Calculated properties

Task: estimate the HSE06 result for F substituting for Cl in Sb4O5Cl2 (P21/c) (1 in 8).
Answer: substitution energy -1.60 eV

Q: What does r²SCAN give for Sn2HgBi2 (P-1)?
A: The volume is 29.5 Å³ per atom.

Task: estimate the r²SCAN result for the (100) surface of MgPdGa (I4mm) (6.5 Å film).
Answer: surface energy 1.32 J/m²

Q: What does LDA give for Hg substituting for Ga (site 1 of 5) in Ga5AlP3As3 (P3m1) (1 in 15) (remark: doubtful: it includes the strain energy of another functional's geometry)?
A: The substitution energy is 1.52 eV.

Task: estimate the HSE06 result for Co substituting for Ir in Ba2Ir3O9 (I23, #197) (1/6 substitution) (remark: doubtful: the cells may be in different spin or electronic states, so their differences needn't come from the stated change).
Answer: density of states within about 0.4 eV of the Fermi level 0.046 states/eV per atom

Task: estimate the HSE06 result for N substituting for O (site 4 of 4) in GdBiO3 (Cm, #8) (N doping level: 16.7%) (remark: doubtful).
Answer: calculated widest gap near the Fermi level 2.170 eV
When undoped GdBiO3 (fluorite-type cubic, Fm-3m) is measured, the band gap is 2.25 eV (powder, UV-Vis diffuse reflectance).

Task: estimate the mTASK result for a (100) slab of GaAl4P4As (Imm2, #44) (film 7.8 angstroms in thickness).
Answer: calculated band gap 2.40 eV

Task: estimate the MS-B86bl result for TiZr2TaSe8 (C2/m) (remark: doubtful: it includes the strain energy of another functional's geometry).
Answer: formation energy -1.09 eV per atom

Q: What does HSE06 give for Ge substituting for Al (site 3 of 3) in Ca2MgAu3Al4 (C222, #21) (1/12 substitution)?
A: The density of states within about 0.4 eV of the Fermi level is 0.420 states/eV per atom.

Q: What does PBEsol give for Sc substituting for vanadium in α-Sr2VO4 (1/5 substitution)?
A: The substitution energy is -1.98 eV.

Q: What does HISS give for LiLa2NbO6 (P21/c) (remark: doubtful)?
A: The mean electron effective mass is 1.20 electron masses.

Q: What does PBEsol give for Sc3HfTiN4 (C2/m, #12)?
A: The density of states within about 0.4 eV of the Fermi level is 0.360 states/eV per atom and the energy of mixing from Sc3Hf2N4 and Sc3Ti2N4 in the R-3m structure is 7.895 meV/atom.